According to DFT (r2SCAN), monoclinic Li₂Cu₂ZrSe₄ (C2/m) has a calculated VBM–CBM gap of 0.09 eV.
At the PBEsol+DMFT at 600 K, paramagnetic level, cubic FeN (F-43m) shows an instantaneous on-site magnetic moment m_inst (DMFT) of 4.231 μ_B, a long-time μ_loc (DMFT) of 4.15 μ_B and a DMFT-calculated electronic gap of the paramagnet of 0.7 eV.
According to r2SCAN+rVV10, a (001)-oriented surface of monoclinic (HI)(I₂) (P2₁/c) has a surface energy of 0.09 J/m^2.
In the lab, NaAlH4 (I41/a) shows a formation enthalpy of -115.5 kJ/mol (298 K). According to r2SCAN+rVV10, tetragonal NaAlH₄ (I4₁/a) has an E_form of -0.22 eV atom⁻¹.
At the DFT (r2SCAN) level, cubic Cs₂KAsF₆ (Fm-3m) shows a V/N of 19.7 Å^3/atom.
Experimentally, Bi4Ti3O12 (I4/mmm) has a density of 7.96 g/cm³ (tetragonal). At the DFT (r2SCAN) level, tetragonal Bi₄Ti₃O₁₂ shows a ρ_calc of 8.18 g cm⁻³, an energy relative to competing phases of 58 meV per atom and a cohesive energy Ec of 5.25 eV atom⁻¹.
Measurements on ThRu2 (Fd-3m) find a formation enthalpy of -86.5 kJ/mol, or -0.299 eV per atom (give or take 0.017, by direct synthesis calorimetry). According to the RPA on formation and cohesion (on r2SCAN's orbitals), MgCu2-type ThRu₂ has a RPA formation energy of -0.22 eV atom⁻¹.
At the hybrid DFT (HSE06) level, monoclinic BiGaSe₃ (P2₁/m) shows a calculated VBM–CBM gap of 0.98 eV.
When YSb (Fm-3m) is measured, the density is 5.97 g/cm³ (298 K) and the cohesive energy is 911 kJ/mol (heats of formation). According to DFT (r2SCAN), rock-salt YSb (Fm-3m) has a ρ_calc of 5.85 g cm⁻³, a cohesive energy Ec of 4.73 eV atom⁻¹ and a D(EF) of 0.108 per eV per atom.
At the DFT (r2SCAN) level, CeNiGa2 (Cmmm) shows an E_form of -0.65 eV atom⁻¹.
At the DFT (r2SCAN) level, the (001) surface of Sr3Fe2O7 (I4/mmm) shows a surface energy of 0.64 J/m^2.
According to r2SCAN+DMFT at 600 K with a fixed double counting, paramagnetic, Fe7Co (Im-3m) has a DMFT-calculated electronic gap of the paramagnet of 0.0 eV, a maximum instantaneous local moment along a single axis (DMFT) of 2.42 μ_B and a largest long-lived local moment of the paramagnet along a single axis from dynamical mean-field theory of 1.95 μ_B.
Experimentally, GaAs (F-43m) has a band gap of 1.4 eV (300 K). At the hybrid DFT (HSE06) level, GaAs shows a calculated direct band gap of 1.45 eV.
According to DFT (r2SCAN), a (210)-oriented surface of cubic MnOs (Pm-3m) has a vacuum work function of 4.36 eV.
As measured, NiAs (P63/mmc) has a volume of 14.07 Å³/atom (diffraction). At the DFT (r2SCAN) level, nickeline (NiAs) (P63/mmc) shows a V/N of 14.1 Å^3/atom.
At the DFT (r2SCAN) level, a (211)-oriented surface of cubic Sc₄Os₇Ge₆ (Im-3m) shows a vacuum work function of 4.15 eV.